First-principles data

Na4Mg2Zn2Sb3As [Fmm2, No. 42] was studied in HSE06 hybrid DFT, where its calculated energy band gap equals 1.21 eV.
Within SG4, Ag2Ga2SSe3 [C2, No. 5] is found to have a calculated energy band gap of 0.64 eV.
TeAsCl [P63mc, No. 186] (+1.2% strain applied along the [1-100] axis) was studied in HSE06+D3, where its calculated energy band gap equals 1.76 eV.
Within r2SCAN meta-GGA, CsZnP [P63/mmc, No. 194] is found to have a calculated energy band gap of 0.69 eV.
Zr4Pt4PbGeSn2 [Cm, No. 8] was studied in B1WC, where its calculated energy band gap equals 1.57 eV.
Mg6GeO8 [Fm-3m, No. 225] was studied in GW (G0W0 from HSE06), where its calculated energy band gap equals 7.51 eV.
Within HSE06 hybrid DFT, Sn7Se2Te5 [C2/m, No. 12] (fixed Pb7Se2Te5 cell) is found to have a calculated energy band gap of 0.25 eV.
Within r2SCAN+SOC, Cu4Si [I4/m, No. 87] is found to have a calculated energy band gap of 0.00 eV.
Within HSE06 hybrid DFT, La2Cr2O3S2 [I4/mmm, No. 139] (remark: not the ground state; doubtful) is found to have a calculated energy band gap of 1.15 eV.
Within r2SCAN+D4, InGa3As4 [Pmm2, No. 25] ((010)-plane biaxial strain: +1%, cell clamped out of plane) is found to have a calculated energy band gap of 0.52 eV. As measured, In0.25Ga0.75As (alloy, F-43m) has a band gap of 1.18 eV (film, strained on GaAs, optical measurement).
delafossite AgAlO2 [R-3m, No. 166] (+0.5% (0001) biaxial strain) was studied in DD-RSH-CAM, where its calculated energy band gap equals 3.42 eV. In the lab, unstrained AgAlO2 (R-3m) shows an optical gap of 3.6 eV (powder, diffuse reflectance).
Within HSE06 hybrid DFT, Mg2Pd2Al [Immm] (+1% uniaxial strain along [001]) is found to have a calculated energy band gap of 0.00 eV.
Within HISS, MoCuNi2 [I4/mmm, No. 139] is found to have a calculated energy band gap of 0.00 eV.
SnSi7 [P-4m2, No. 115] (fixed GeSi7 cell) was studied in HSE06 hybrid DFT, where its calculated energy band gap equals 0.69 eV.
Hf2V3Pt [R-3m] (-0.75% uniaxial strain along [0001]) was studied in OFR2, where its calculated energy band gap equals 0.00 eV.
Within HSE06 hybrid DFT, Nb4N3 [R-3m] is found to have a calculated energy band gap of 0.00 eV. Experimentally, Nb4N3 (tetragonal, I4/mmm) has a band gap of 0 eV (a metal, no gap).